Calculated properties

Fe3Ge2O8 [Pnnm] was studied in r2SCAN+U, where its volume equals 11.7 Å³ per atom. In the lab, Fe3Ge2O8 (P21/c) shows a volume of 11.06 Å³/atom (diffraction).

Within a model fitted to full electron-phonon transport (PBEsol, on bands fitted to HSE06's), palladium dioxide [Fd-3m] (carriers: electrons) is found to have a best power factor with electrons, as a mean over directions, by a model fitted to full matrix elements of 34 μW/(cm K²).

Within DFT (r2SCAN), CoSb2-type rhodium diphosphide is found to have a density of 6.04 g/cm³, an energy above competing phases of -38 meV/atom and a cohesive energy of 4.81 eV/atom. In experiments on it, the density is 6.12 g/cm³ (arsenopyrite, 298 K).

LiVRuSi [P4/nmm] was studied in hybrid DFT (HSE06), where its free path beyond which half of the heat is carried at 300 K by the Boltzmann equation in HSE06 equals 21.9 nm, its share of the heat-carrying phonons' scattering that is by four-phonon collisions at 300 K by the Boltzmann equation in HSE06 equals 5.5 % and its rise in the lattice thermal conductivity in HSE06 at 300 K with one isotope of each element equals 7.9 %.